First-principles data

Compound  Space group  System  Functional  Theoretical min. direct gap [eV]  experiment
antifluorite K2Te(1 1 1)  -  14.3 Å thick  HSE06@PBE  2.809  -
trigonal AlBN2(11-20)  P3m1  7.2 Å thick  PW91  2.515  -
orthorhombic KScBr4(0 1 0)  Cmmm  5.3 Å thick  DFT-HSE06  4.056  -
β-Si3N4  P63/m  (0001) surface, 5.9 Å film  PBE0@PBE  4.378  bulk Si3N4 (Fd-3m): band gap 4.85 eV (powder, soft X-ray emission and absorption)
trigonal Pb2SnSe3  P-3m1  -  DFT-HSE06  0.275  Pb2SnSe3 (alloy, Fm-3m): band gap 0.1 eV (film, doped, 2 K, infrared Landau-level magneto-spectroscopy)
Hg2SeTe  R3m  (11-20) surface, 6.7 Å film  HSEsol  1.327  -
rhombohedral Hg3B2O6  R-3c  ultrathin sheet, number of layers: 1  HSE06@PBE  5.172  -
monoclinic ordered W0.5Mo0.5Se2  Cm  ultrathin sheet, 2-layer  PBE0@PBE  2.581  bulk W0.5Mo0.5Se2 (alloy, P63/mmc): smallest direct gap 1.6 eV (80 K, reflectance)
4H-SnS2  -  -  DFT (LDA)  1.236  SnS2 (CdI2 type, P-3m1): smallest direct gap 2.88 eV (single crystal, forbidden direct transitions, optical absorption)
Sc3In2N5  Immm  (010) surface, 6.8 Å film  rev-vdW-DF2  1.237  -
orthorhombic SnPtSe4  Imma  -  DFT-PBE  0.412  -
GaAlSb2  P3m1  (11-20) surface, 8.7 Å film  HSE06@PBE  1.788  -